Computed values

* Pb2Bi2S5 (P-3m1): r²SCAN+rVV10 volume 25.5 Å³/atom
* TaW3S4Se4 (Imm2), -1.6% biaxial strain in the (010) plane: HISS calculated band gap 0.00 eV
* Mg5ZnSe3Te3 (P3m1), +1.5% biaxial strain in the (11-20) plane, other dimensions held: r2SCAN mean electron effective mass 0.19 m_e
* zinc telluride (P6422): PBEsol lattice constant a 4.266 Å, lattice constant c 9.575 Å, density 6.371 g/cm³, mean distance to the nearest neighbour 2.664 Å; vs measured: ZnTe (zincblende, F-43m): density 5.6 g/cm³ (300 K)
* PdAg2Se (Cmcm), -1.5% biaxial strain in the (001) plane: PBEsol calculated band gap 0.00 eV
* SrPb2Br6 (R-3m), on the lattice of CaPb2Br6: r²SCAN0 calculated band gap 4.43 eV
* ScPd4ZnGa2 (P4/mmm), P4/mmm order with 100% unlike pairs: r²SCAN-L density of states within about 0.4 eV of the Fermi level 0.472 states/eV per atom
* ZrPtSe3Te (Cm), at 1.5 GPa: HSE06 calculated band gap 0.00 eV
* MgSn4Se5 (I4/m): MACE-MPA-0 (machine-learned potential) shear modulus (Hill average) 17.49 GPa, Young's modulus (Hill average) 45.82 GPa, elastic constant C11 80.00 GPa, elastic constant C12 18.64 GPa, elastic constant C13 16.29 GPa, elastic constant C33 99.84 GPa
* NiCo2TiO6 (R3): PBEsol bulk modulus 246 GPa
* chalcopyrite-type zinc germanium diphosphide, -1% biaxial strain in the (110) plane: PET-OMat-S (machine-learned potential) volume 20.2 Å³/atom; vs measured: unstrained ZnGeP2 (I-42d): volume 20.05 Å³/atom (diffraction)
* Fe2WCSn (P4/mmm), on the lattice of Fe2CrCSn: r2SCAN elastic constant C13 120.6 GPa, elastic constant C33 606.4 GPa, elastic constant C44 91.34 GPa, largest spin moment on one atom 2.086 μB, Poisson's ratio (Hill average) 0.290, longitudinal speed of sound in a polycrystal 6.050 km/s
* Zr2CoSi2 (C2/m): OFR2 density of states within about 0.2 eV of the Fermi level 0.709 states/eV per atom
* Mn8N (Fm-3m): PBEsol+SOC (remark: doubtful) density of states within about 0.2 eV of the Fermi level 0.864 states/eV per atom, largest spin moment on one atom 2.077 μB, largest orbital moment on one atom, in size 0.013 μB
* Ga2AlN3 (P3m1), +2% biaxial strain in the (0001) plane, other dimensions held: HSE06 mean distance to the nearest neighbour 1.940 Å, shortest distance from Al to its first shell of neighbours 1.905 Å, longest distance from Al to its first shell of neighbours 1.942 Å
* Ta2Ni12Si7 (P-3): MACE-MPA-0 (machine-learned potential) formation energy -0.53 eV/atom